{"formula": "In5P3As2", "sg": "I-4m2, No. 119", "case": "Si_In defect (site 2 of 3), 20% Si", "xc": "DFT (LDA)", "theoretical HOMO-LUMO gap [eV]": 0.000}
{"formula": "TiTaMo6", "sg": "P4/mmm", "case": "Zr substituting for Ti, 1 in 4", "xc": "MACE-MPA-0 (machine-learned potential)", "substitution energy [eV]": 0.6}
{"formula": "Mg5CdSe4S2", "sg": "Cm", "xc": "DFT-PBEsol", "conduction-band effective mass [m_e]": 0.20}
{"formula": "MgCdTe2", "sg": "R3m, No. 160", "case": "(11-20) surface plane, 4.6 Å film", "xc": "DFT-PBE", "electron affinity χ [eV]": 3.3}
{"formula": "Ge3Si3N8", "sg": "P-6, No. 174", "case": "C_N defect (next to 3 Si), 6.25% C", "xc": "PBE+D3", "net magnetic moment of the simulation cell (spin only) [Bohr magnetons]": 1, "highest spin magnetic moment among all atomic sites [Bohr magnetons]": 0.761}
{"formula": "orthorhombic tridymite (SiO2)", "sg": "C2221, No. 20", "xc": "HSE06@PBE", "theoretical smallest valence-to-conduction band gap at the same k-point [eV]": 7.389, "experiment": "SiO2 (P42/mnm): optical gap 8.75 eV (single crystal, 290 K, optical absorption threshold)"}
{"formula": "SnPt2S3Se3", "sg": "Cm, No. 8", "xc": "SCAN", "conduction-band effective mass [m_e]": 0.49}
{"formula": "fcc Ni", "case": "(001) surface plane, 8.7 Å film", "xc": "CHGNet 0.3.0 (machine-learned potential)", "surface energy per unit area [J m-2]": 2.0, "experiment": "Ni (Fm-3m): mean surface energy 1.94 J/m² (at melting point, in vacuum, zero creep)"}
{"formula": "Mg3ZnS4", "sg": "P4/mmm, No. 123", "case": "(110) surface plane, 5.1 Å film", "xc": "DFT (LDA)", "mean nearest-neighbor separation [Å]": 2.462, "slab thickness d between the centres of the outermost atoms [Å]": 2.791, "shortest nearest-neighbor distance [Å]": 2.343}
{"formula": "K2PtC2", "sg": "P-3m1, No. 164", "case": "(11-20) surface plane, 7.6 Å film", "xc": "vdW-DF-C09", "theoretical energy band gap [eV]": 0.4}
{"formula": "Ba2ZrTiO6", "sg": "P4mm, No. 99", "case": "Sn_Ti defect, 1 in 4", "xc": "DFT-PBEsol", "remark": "doubtful", "substitution energy [eV]": 4.5}
{"formula": "MnB2", "sg": "P6/mmm, No. 191", "case": "B_i (q = 0) defect, 24-atom cell", "xc": "DFT-PBEsol", "near-Fermi-level density of states (DOS, window half-width ≈ 0.4 eV) [states/eV per atom]": 0.370, "near-EF spin polarization [%]": 4.30, "net magnetic moment of the simulation cell (spin only) [Bohr magnetons]": 0.990, "highest spin magnetic moment among all atomic sites [Bohr magnetons]": 1.902}